{"compound": "tetragonal Ca3PtO4", "space_group": "I4/mmm, tetragonal", "method": "DD-r2SCANH", "calculated band gap [eV]": 3.9}
{"compound": "orthorhombic WPdPt", "space_group": "Cmcm, orthorhombic", "system": "(100) in-plane biaxial strain of +3.6%", "method": "HSE06", "calculated band gap [eV]": 0.0}
{"compound": "rhombohedral Ti3Mo2", "space_group": "R-3m, rhombohedral", "system": "(0001) in-plane biaxial strain of +1%", "method": "HSE06", "calculated band gap [eV]": 0.0}
{"compound": "tetragonal AlB3N4", "space_group": "P-4m2, tetragonal", "system": "biaxially strained by +3.6% in the (001) plane, cell otherwise fixed", "method": "B1WC", "calculated band gap [eV]": 4.4}
{"compound": "LiNbO3-type MgTiO3", "space_group": "R3c", "system": "+2% uniaxial strain along [11-20], other dimensions held", "method": "HSE06", "calculated band gap [eV]": 5.1, "measured": "unstrained MgTiO3 (R-3): band gap = 3.7 eV (298 K)"}
{"compound": "Rh2O3(II)-type Ga2O3", "system": "(010) in-plane biaxial strain of +1%", "method": "WC", "calculated band gap [eV]": 2.4, "measured": "unstrained Ga2O3 (C2/m): band gap = 4.8 eV"}
{"compound": "Ba2Nb2O7", "space_group": "C2/m", "system": "+3% uniaxial strain along [010]", "method": "DD-RSH-CAM", "calculated band gap [eV]": 7.7}
{"compound": "tetragonal B3As2Sb", "space_group": "P-4m2, tetragonal", "method": "SCAN", "calculated band gap [eV]": 0.8}
{"compound": "tetragonal LiNaAl2S4", "space_group": "I-4, tetragonal", "method": "DSH", "calculated band gap [eV]": 5.9}
{"compound": "Hf2TiRh3", "space_group": "P4/mmm", "method": "HISS", "calculated band gap [eV]": 0.0}
{"compound": "orthorhombic ordered PbGe3.5Si0.5", "space_group": "Imm2, orthorhombic", "method": "r2SCAN", "calculated band gap [eV]": 0.0}
{"compound": "hexagonal NaSrP", "space_group": "P-62m, hexagonal", "system": "in the unit cell of NaBaP", "method": "LDA", "calculated band gap [eV]": 1.0}
{"compound": "tetragonal SrNbNO2", "space_group": "P4mm, tetragonal", "method": "DD-RSH-CAM", "calculated band gap [eV]": 4.0, "measured": "SrNbNO2 (alloy, I4/mcm): band gap = 1.9 eV (optical absorption edge)"}
{"compound": "monoclinic YScCu2Te4", "space_group": "P2/m, monoclinic", "method": "evGW0@r2SCAN", "calculated band gap [eV]": 1.0}
{"compound": "cubic NaLi2P", "space_group": "Fm-3m, cubic", "method": "PBEsol", "calculated band gap [eV]": 1.4}
{"compound": "cubic Co3PtMn4", "space_group": "Im-3m, cubic", "method": "HSE06", "calculated band gap [eV]": 0.0}